Computed values

Q: What does DFT (r2SCAN) give for Al5Ag12Ca2 (space group No. 166)?
A: The volume is 18.7 Å³/atom.

Task: estimate the DFT (r2SCAN) result for BaAg3Si2 (space group C2/m).
Answer: volume 21.5 Å³/atom

Q: What does r2SCAN+U give for Mn2YCaO6 (space group No. 26)?
A: The volume is 10.8 Å³/atom.

Q: What does DFT (r2SCAN) give for Ti2Pd9Au (space group P4/mmm)?
A: The volume is 15.1 Å³/atom.

Q: What does DFT (r2SCAN) give for Pt2MgSi2 (space group No. 12)?
A: The volume is 16.5 Å³/atom.

Task: estimate the r2SCAN+U+rVV10 result for CsCrGe2Br8 (space group P-3).
Answer: volume 30.7 Å³/atom

Task: estimate the DFT (r2SCAN) result for Na2Li2PaS4 (space group C2/m).
Answer: volume 21.8 Å³/atom

Task: estimate the r2SCAN+U result for CrSrNaF6 (space group No. 14).
Answer: volume 13.7 Å³/atom
Experimentally, it has a volume of 13.76 Å³/atom (diffraction).

Task: estimate the r2SCAN+U result for PuAcRb2O6 (space group No. 225).
Answer: volume 17.9 Å³/atom

Q: What does r2SCAN+rVV10 give for IrAsS4 (space group No. 12)?
A: The volume is 19.2 Å³/atom.

Q: What does DFT (r2SCAN) give for UScLiS4 (space group No. 74)?
A: The volume is 23.4 Å³/atom.

Task: estimate the r2SCAN+rVV10 result for SnIn2PbCl6 (space group No. 146).
Answer: volume 29.1 Å³/atom

Q: What does r2SCAN+rVV10 give for C32H32Br2N4Pd (space group No. 2)?
A: The volume is 10.3 Å³/atom.

Q: What does DFT (r2SCAN) give for La2Pt4CuP3 (space group P-4m2)?
A: The volume is 17.9 Å³/atom.

Task: estimate the DFT (r2SCAN) result for AgPd2Te2 (space group C2/m).
Answer: volume 21.9 Å³/atom

Q: What does DFT (r2SCAN) give for InCu2RuSc4 (space group No. 166)?
A: The volume is 18.2 Å³/atom.

Task: estimate the DFT (r2SCAN) result for La4In3Ge (space group Pmm2).
Answer: volume 31.6 Å³/atom

Q: What does DFT (r2SCAN) give for Sn3Mg2La2 (space group No. 12)?
A: The volume is 30.2 Å³/atom.

Task: estimate the r2SCAN+U+rVV10 result for MnHgRbBr5 (space group No. 15).
Answer: volume 33.2 Å³/atom

Task: estimate the r2SCAN+rVV10 result for hexagonal Hg2NBr.
Answer: volume 26.8 Å³/atom

Q: What does DFT (r2SCAN) give for CuCoZr4P2 (space group No. 6)?
A: The volume is 16.9 Å³/atom.

Q: What does DFT (r2SCAN) give for SnY (space group No. 63)?
A: The volume is 27.5 Å³/atom.

Task: estimate the DFT (r2SCAN) result for CaLaPd5Ge2 (space group P4/mmm).
Answer: volume 18.7 Å³/atom

Q: What does r2SCAN+rVV10 give for CuAsTe2 (space group No. 62)?
A: The volume is 26.6 Å³/atom.